Computed values

Task: estimate the DFT-r2SCAN result for LiSr2Pt2 (space group Immm).
Answer: formation energy per atom -0.78 eV/atom

Task: estimate the r2SCAN+rVV10 result for KAgSc2O4 (space group P-3m1).
Answer: V/N 13.6 Å^3/atom

Task: estimate the DFT-r2SCAN result for ZnBe(SeCN)4 (space group P21).
Answer: calculated E_g (direct) 3.73 eV

Task: estimate the DFT-r2SCAN result for Cr1 Os1 Ta2 (space group Fm-3m, no. 225).
Answer: V/N 15.3 Å^3/atom

Q: What does DFT-r2SCAN give for Al1 Au1 Sr1 (space group P4/nmm, no. 129)?
A: The V/N is 24.7 Å^3/atom.

Task: estimate the optB86b-vdW result for Bi1 H1 Li3 (space group Immm, no. 71).
Answer: magnetization M 0.00 μB per atom

Q: What does DFT-r2SCAN give for zirconium germanate (ZrGeO₄) (space group I4₁md, no. 109)?
A: The magnetization M is 0.00 μB per atom.

Task: estimate the r2SCAN+rVV10 result for Nb1 O4 Sb1 (space group Cc, no. 9).
Answer: magnetization M 0.00 μB per atom

Task: estimate the linear response in r2SCAN result for Al2 Ba2 Ge1 Si1 (space group P-6m2, no. 187).
Answer: r2SCAN electron-phonon coupling strength 1.45

Task: estimate the DFT-PBEsol result for Ni3In2Sb (space group P-6m2).
Answer: electron-phonon resistivity at 300 K 10.1 μΩ·cm

Q: What does r2SCAN+rVV10 give for Ag1 S2 Sm1 (space group R-3m, no. 166)?
A: The V/N is 21.8 Å^3/atom.

Task: estimate the an independent-particle absorption spectrum (r2SCAN, shifted to HSE06's gap) result for Mg1 Ni1 O3 (space group R-3, no. 148) (gap: HSE06, wavelength: 589, thickness: 500).
Answer: calculated absorption onset relative to the band gap 0.07 eV and spread of the absorption onset energy E_onset between polarisations 0.00 eV

Q: What does r2SCAN+rVV10 give for Pb3V2O8 (space group P21/c)?
A: The density is 7.21 g/cm3, the energy relative to competing phases is -7 meV atom⁻¹ and the E_coh per atom is 5.34 eV/atom.

Task: estimate the r2SCAN+rVV10 result for Ra2 Se4 Zr1 (space group Pbam, no. 55).
Answer: calculated E_g (direct) 1.35 eV

Task: estimate the r2SCAN+rVV10 result for ordered SnSe₀.₅S₁.₅ (space group R-3m, no. 166).
Answer: calculated band gap 1.10 eV

Q: What does DFT-r2SCAN give for Al3 Li1 Pd4 (space group Im-3m, no. 229)?
A: The calculated band gap is 0.00 eV.

Q: What does r2SCAN+rVV10 give for B3 Mo3 Ni1 (space group Cmcm, no. 63)?
A: The V/N is 10.2 Å^3/atom.

Q: What does HSE06+D3 give for Li2 P2 Th1 (space group P-3m1, no. 164)?
A: The formation energy per atom is -1.23 eV/atom.

Task: estimate the r2SCAN's bands with HSE06's correction to the gap (with spin-orbit coupling) result for I1 Lu1 S1 (space group R-3m, no. 166) (temperature: 300, carriers: holes, doping: 19).
Answer: calculated band gap including spin-orbit coupling 3.13 eV

Q: What does DFT-HSE06 give for Al1 F6 Lu1 (space group R-3, no. 148)?
A: The calculated band gap is 9.76 eV.

Task: estimate the DFT-r2SCAN result for La1 O6 Ta1 Ti1 (space group P2₁2₁2₁, no. 19).
Answer: piezoelectric coefficient e_33 along the direction of its maximum 0.21 C/m2, largest d_33 over all crystal orientations 1.2 pC/N, maximum longitudinal piezoelectric voltage coefficient 2.6 mV m/N, largest shear piezoelectric strain constant 5.3 pC/N, hydrostatic piezoelectric coefficient d_h 0.0 pC/N and maximum thickness-mode coupling k_t² for longitudinal bulk acoustic waves 0.0 %

Q: What does DFT-r2SCAN give for TbRhO3 (space group Pnma)?
A: The formation energy per atom is -2.46 eV/atom.

Q: What does DD-r2SCANH with spin-orbit coupling give for SrBeAsH (space group P3m1)?
A: The difference between the lowest direct and fundamental band gaps (E_dir − E_g) in DD-r2SCANH is 0.95 eV.

Q: What does DFT-r2SCAN give for Hf2 N1 Sn1 Zr1 (space group Cmcm, no. 63)?
A: The V/N is 17.8 Å^3/atom.

Task: estimate the DFT-r2SCAN result for 1T-cobalt ditelluride.
Answer: V/N 23.2 Å^3/atom
As measured, CoTe2 (Pnnm) has a volume of 21.60 Å³/atom (diffraction).

Task: estimate the DFT-r2SCAN result for xenotime erbium phosphate.
Answer: V/N 11.6 Å^3/atom
In the lab, it shows a volume of 11.73 Å³/atom (diffraction).

Q: What does DFT-r2SCAN give for Ca2 O9 Rb2 Si3 (space group Pc, no. 7)?
A: The high-frequency relative permittivity is 2.49, the lowest optical phonon frequency ω_opt(Γ) is 43 1/cm, the highest Γ-point phonon frequency including LO–TO splitting is 1089 1/cm and the mean polar phonon frequency is 93 1/cm.

Q: What does DFT-PBEsol give for Cu1 P1 Zr1 (space group Pnma, no. 62)?
A: The density is 7.09 g/cm3 and the N(E_F) is 0.21 per eV per atom.

Q: What does r2SCAN, for the best-conducting or the mean polarisation give for Se7 Y5 (space group C2/m, no. 12)?
A: The lowest plasmon energy ħω_p (highest-conductivity or averaged polarization) is 1.08 eV.

Q: What does DFT-r2SCAN give for potassium lanthanum fluoride (KLaF₄) (space group P4/mmm, no. 123)?
A: The density is 4.11 g/cm3, the energy relative to competing phases is 19 meV atom⁻¹ and the E_coh per atom is 5.39 eV/atom.

Task: estimate the DFT-r2SCAN result for Ca2 Ge1 N2 (space group P4₂/mbc, no. 135).
Answer: V/N 15.6 Å^3/atom

Task: estimate the r2SCAN with independent particles and HSE06's gap result for ilmenite-type zinc metagermanate (space group R-3, no. 148) (gap: HSE06, wavelength: 589, thickness: 500).
Answer: high-frequency dielectric constant ε_∞ in the independent-particle approximation 3.67